First-principles data

## TaMnCa$_{2}$O$_{6}$ in P2$_{1}$/m, no. 11
PBEsol+DMFT results
largest lasting moment of a d shell in the paramagnet: 3.901 μB
largest instantaneous moment of a d shell: 3.981 μB

## SrSiO$_{3}$ in Pm-3m, no. 221, Na substitutional on Sr, substitution level 1/8
PBEsol results
calculated widest gap near the Fermi level: 3.111 eV
calculated gap between filled and empty levels: 0.000 eV

## NiAuSb in F-43m, no. 216, neutral missing Au atom, relative to the pure elements, supercell of 24 atoms
r2SCAN+SOC results
formation energy: 0.5 eV

## Mo$_{2}$C in R-3m, no. 166, (11-20) surface plane, thickness t = 5.9 Å
LDA results
work function: 4.0 eV
experimental value: Mo2C (phase not stated): work function 4.74 eV

## In$_{2}$IrO$_{6}$ in Pnnm, no. 58, (100) surface plane, thickness t = 10.0 Å
HSE06 results
remark: doubtful: it includes the strain energy of another functional's geometry
surface energy: 0.7 J/m2

## ordered Zr$_{0.5}$Ti$_{0.5}$O$_{2}$ in P-42$_{1}$m, no. 113, (100) surface plane, thickness t = 7.1 Å
PBEsol results
calculated smallest direct gap: 2.704 eV
experimental value: bulk Zr0.5Ti0.5O2 (alloy, Pbcn): band gap 3.65 eV (diffuse reflectance at room temperature)

## Ga$_{3}$InPt$_{4}$Y$_{2}$ in P-4m2, no. 115, neutral In-on-Pt antisite (site 2 of 3), relative to the pure elements, supercell of 30 atoms
r²SCAN results
formation energy: 1.8 eV

## WTaS$_{2}$Se$_{2}$ in R3m, no. 160, As substitutional on S (next to 3 W), dopant: As, 25%
r2SCAN+D3(BJ) results
lattice constant a: 3.333 Å
lattice constant c: 37.55 Å
mean distance from the doped site to its 3 nearest neighbours: 2.516 Å
change in volume per atom: 0.956 %